Computed values

Crystal	Symmetry	Theory	Remark	Formation energy from the elements [eV/atom]	expt.
LiMnAsO4	I-4	DFT-PBE	-	-1.57	-
Hf2GeSi3N8	Pm	MACE-MPA-0 (machine-learned potential)	-	-0.97	-
demicheleite-(Cl) (BiSCl)	-	DFT (LDA)	doubtful: it includes the strain energy of another functional's geometry	-0.81	formation enthalpy -207.5 kJ/mol (powder, 298 K, decomposition pressure measurements)
β-Si3N4	-	PBE+D3(BJ)	doubtful: it includes the strain energy of another functional's geometry	-1.22	formation enthalpy -828 kJ/mol (powder, 298.15 K, fluorine combustion calorimetry)